DFT results

| crystal | symmetry | case | measured | functional | remark | result |
|---|---|---|---|---|---|---|
| Y2CF2 | P-3m1 | (11-20) surface, 7.3 Å film | - | DFT-HSE06 | - | calculated smallest direct gap 1.890 eV |
| In2Al3GaAs4Sb2 | P1 | - | - | DFT-r2SCAN | - | density 4.802 g/cm³; mean distance to the nearest neighbour 2.518 Å; lattice constant a 7.288 Å; lattice constant b 7.318 Å; lattice constant c 7.324 Å; mean distance from Al to its 4 nearest neighbours 2.538 Å |
| VMo | Pmmn | - | - | r2SCAN+D3(BJ)-ATM+SOC | doubtful: it includes the strain energy of another functional's geometry | energy of formation -0.09 eV/atom |
| double perovskite Ca2MnWO6 | - | - | ordered moment = 4.91 μB (for Mn, 1.9 K, neutron powder diffraction) | DFT-HSE06 | not the ground state | calculated widest gap near the Fermi level 2.622 eV; calculated gap between filled and empty levels 2.622 eV; largest spin moment on one atom 4.400 μB |
| Bi4Sb2SeTe8 | Cm | - | - | HSE06+D3(BJ) | - | calculated smallest direct gap 0.778 eV |
| Ir2Ni | Pnma | (001) surface plane, 3.9-Å-thick slab | - | DFT (LDA) | - | work function 4.83 eV |
| AuCuGa2O4 | P-6m2 | (11-20) surface plane, 7.5-Å-thick slab | - | r2SCAN+D4 | - | surface energy 1.38 J/m2 |
| Au2Al | Cmc21 | - | - | optPBE-vdW | - | density of states within about 0.4 eV of the Fermi level 0.292 states/eV per atom |
| K3Ta2NbO9 | Cmmm | neutral F interstitial, 30-atom cell, from the pure elements | - | SevenNet-l3i5 (machine-learned potential) | - | defect formation energy 0.69 eV |
| NaGdSe2 | R-3m | (11-20) surface plane, 4.1-Å-thick slab | - | DFT-PBEsol | - | calculated band gap 1.75 eV |
| Y4Au5In | P4/mmm | - | - | SCAN+rVV10 | - | density of states within about 0.4 eV of the Fermi level 0.501 states/eV per atom |
| CdSe | Fm-3m | Er substituting for Cd, 1 in 16 | - | DFT-PBEsol | - | lattice constant a 5.646 Å; mean distance from the doped site to its 6 nearest neighbours 2.859 Å; change in volume per atom 0.979 % |
| SnPtS2Te2 | Imm2 | phosphorus substituting for tellurium (P_Te) (next to 2 Pt and 1 Sn), site fraction 1/8 | - | HSE03 | - | density of states within about 0.4 eV of the Fermi level 0.131 states/eV per atom |
| SrSbVO5 | P-1 | - | - | DFT-HSE06 | - | density 4.350 g/cm³; mean distance to the nearest neighbour 1.875 Å; lattice constant a 5.882 Å; lattice constant b 7.091 Å; lattice constant c 7.313 Å; mean distance from Sb to its 5 nearest neighbours 2.226 Å |
| WRu2 | I41/amd | (001) surface plane, 5.9-Å-thick slab | - | WC | doubtful: it includes the strain energy of another functional's geometry | surface energy 3.74 J/m2 |
| CaLaPd5P2 | P4/mmm | - | - | r2SCAN-L | - | density of states within about 0.4 eV of the Fermi level 0.256 states/eV per atom |
| VPd2Au | R3m | (11-20) surface, 6.9 Å film | - | DFT-HSE06 | - | calculated band gap 0.00 eV |
| Ni3AgAl4 | R3m | - | - | EAM (force field) | - | elastic constant C44 31.34 GPa; Poisson's ratio (Hill average) 0.331; longitudinal speed of sound in a polycrystal 4.750 km/s; transverse speed of sound in a polycrystal 2.390 km/s; elastic Debye temperature 324.8 K |
| Cu3In | Immm | - | - | DFT-HSE06 | - | density of states within about 0.4 eV of the Fermi level 0.213 states/eV per atom |
| YNbSi | I4/mmm | (100) surface plane, 5.9-Å-thick slab | - | HISS | doubtful: it includes the strain energy of another functional's geometry | surface energy 1.99 J/m2 |
| SrZnO2 (strontium zincate) | Pnma | (100) surface plane, 8.7-Å-thick slab | - | HSE03 | doubtful: the cells may differ in a second way, such as a distortion that only some of them made, so their differences needn't come from the stated change | electron affinity 3.35 eV |
| CdSnO3 (cadmium metastannate) | R3c | - | - | DFT-PBEsol | - | energy of formation -1.48 eV/atom |
| Sr2GaSbP | P21/m | - | - | DFT-HSE06 | - | density of states within about 0.2 eV of the Fermi level 0.327 states/eV per atom |
| LaAuSTe | Pbcm | - | - | DFT-PBEsol | - | calculated widest gap near the Fermi level 0.469 eV; calculated gap between filled and empty levels 0.469 eV |
| ZrRu2Si2 | I4/mmm | (100) surface plane, 4.1-Å-thick slab | - | DFT-HSE06 | - | density of states within about 0.2 eV of the Fermi level 0.680 states/eV per atom |
| Sr5N2S2 | C2/m | - | - | HISS | - | calculated smallest direct gap 2.130 eV |
| Cd2ZnS2Te | P3m1 | - | - | rSCAN | - | calculated widest gap near the Fermi level 0.757 eV; calculated gap between filled and empty levels 0.757 eV |
| ZnGaAsS | R3m | (11-20) surface plane, 13.7-Å-thick slab | - | DFT-HSE06 | - | electron affinity 3.49 eV |
| Rh2Ni | Pmmn | (001) surface plane, 15.5-Å-thick slab | - | DFT-PBEsol | - | density of states within about 0.2 eV of the Fermi level 1.781 states/eV per atom; spin polarisation near the Fermi level -1.60 %; largest spin moment on one atom 0.532 μB |
| PtZn3 | Pmmn | Co substituting for Pt, 1 in 8 | - | N12 | - | density of states within about 0.4 eV of the Fermi level 0.316 states/eV per atom |
| SrCuZn2Ga | Imm2 | (100) surface plane, 8.5-Å-thick slab | - | DFT-PBEsol | - | surface energy 0.97 J/m2 |
| Mg3Y3PtPd2 | P31m | - | - | MS0 | - | density of states within about 0.4 eV of the Fermi level 0.695 states/eV per atom |